DFT results

Experimentally, O2V (low-temperature phase, P21/c) at ambient pressure has a highest zone-centre phonon of 710 cm⁻¹ (infrared-active, E perpendicular to a_m, infrared spectroscopy). DFT (r2SCAN) predicts that tetragonal rutile O2V (at 4.5 GPa) (remark: without LO-TO splitting) has a maximum zone-center phonon frequency (no LO-TO splitting) of 672 cm⁻¹. SevenNet-l3i5 (machine-learned potential) gives trigonal GeInSb (P3m1, trigonal) a cell volume per atom of 27.3 Å³ per atom. MACE-MPA-0 (machine-learned potential) gives tetragonal Mn3Nb2Sc (P4/mmm, tetragonal) (remark: without LO-TO splitting) a maximum zone-center phonon frequency (no LO-TO splitting) of 231 cm⁻¹. DFT (PBEsol) predicts that cubic InPd7 (Fm-3m, cubic) has an E_form of -0.24 eV per atom. DFT (PBEsol) predicts that CsRb4I2Cl3 (Immm) has a polycrystalline transverse sound velocity of 1.345 km s⁻¹ and a Debye temperature (elastic) of 128.9 K. DFT (r2SCAN) predicts that tetragonal KLiS2Zn (I-4m2, tetragonal) has an average lattice thermal conductivity at 300 K of 2.852 W/(m·K), a lattice thermal conductivity perpendicular to the c axis at 300 K of 3.641 W/(m·K), a lattice thermal conductivity κL along c at 300 K of 1.273 W/(m·K) and an average lattice thermal conductivity of the isotopically pure crystal at 300 K of 2.901 W/(m·K). DFT (PBEsol) gives orthorhombic Bi4Ga5InNP (Pmm2, orthorhombic) a calculated VBM–CBM gap of 0.00 eV. N12 gives wurtzite AsGa (P63mc, hexagonal) an energy relative to zinc blende of 10.94 meV/atom. HSE12 gives monoclinic ordered PbSnSe0.5S0.5Te (P2/m, monoclinic) (remark: doubtful: it includes the strain energy of another functional's geometry) an energy of mixing ΔE_mix (reference states: PbSnSeTe and PbSnSTe, both in space group P2/m) of 5.853 meV/atom. When AlTi3 (P63/mmc) is measured, the bulk modulus is 113 GPa. DFT (r2SCAN) predicts that orthorhombic AlTi3 (Pmmn, orthorhombic) has a bulk modulus B of 123 GPa. r2SCAN+SOC gives YSc2AlN4 (R-3m) (at 3 GPa) a cell volume per atom of 11.2 Å³ per atom. evGW0@r2SCAN gives Hg2Mg2S3Se (Pmm2) (on the lattice of Cd2Mg2S3Se) a calculated minimum direct band gap of 2.062 eV.